HSE03 run on YIn2N3 [P-3m1] finished: theoretical minimum direct band gap = 1.558 eV
DFT (PBEsol) run on Pb2BaAs2O8 [P1, triclinic], biaxial ε_∥ = -1%, (010) plane finished: unit-cell parameter a = 5.549 Å, unit-cell parameter b = 5.791 Å, c = 7.540 Å, density = 7.002 g/cm3, average nearest-neighbour interatomic distance = 1.885 Å, shortest bond length from Pb to its first coordination sphere = 2.333 Å
PET-OMAD-S (machine-learned potential) run on ordered Hf0.75Ti0.25O2 [Immm, orthorhombic], biaxial ε_∥ = +2.25%, (001) plane finished: elastic strain energy = 20.47 meV per atom, average in-plane stress (tensile positive) = 11.73 GPa
MACE-MPA-0 (machine-learned potential) run on Cu finished: longitudinal wave velocity of the polycrystalline aggregate = 4.681 km s⁻¹, S-wave velocity of the polycrystalline material = 2.286 km s⁻¹, elastic-constant Debye temperature T_D = 333.5 K [measured: longitudinal speed of sound 4700 m/s, or 4.7 km/s (mean value), transverse speed of sound 2300 m/s (fcc), Debye temperature 315 K (fcc, 298 K)]
DFT (PBEsol) run on MoWTiSi6 [Fmm2, orthorhombic] finished: D(E) averaged from about 0.2 eV below to about 0.2 eV above E_F = 0.324 states/eV per atom
PBE+D3(BJ) run on SnZnO3 [Pca2_1, orthorhombic] finished: theoretical minimum direct band gap = 0.783 eV [measured: SnZnO3 (R-3): optical gap 3.7 eV (at an unstated temperature, by optical absorption)]
PBEsol+U run on GeO2 [I4_1/amd, tetragonal] finished: theoretical minimum direct band gap = 2.939 eV [measured: GeO2 (rutile, P42/mnm): band gap 4.68 eV]
DFT (PBE) run on GaRhLi2 [F-43m, cubic] finished: theoretical bandgap = 0.00 eV
DFT (PBEsol) run on wurtzite CdS [P6_3mc, hexagonal], uniaxial [0001] strain of -1.2% finished: elastic strain energy = 0.721 meV per atom, axial stress under uniaxial loading (tensile positive) = -0.770 GPa
DFT (PBE) run on rock-salt YS [Fm-3m], at 1 GPa finished: D(E) averaged from about 0.2 eV below to about 0.2 eV above E_F = 0.455 states/eV per atom, ⟨v_F⟩ = 8.733 10⁵ m/s
DFT (PBEsol) run on Mn3Fe3Sn2 [P4mm] finished: atomic volume = 13.3 Å3/atom
DFT (PBE) run on NiSi [Pmmn, orthorhombic], biaxial ε_∥ = +1.5%, (001) plane (remark: without LO-TO splitting) finished: highest Γ-point phonon frequency = 404 cm^-1 [measured: NiSi (Pnma): highest zone-centre phonon 398 cm⁻¹ (film, Raman scattering at room temperature)]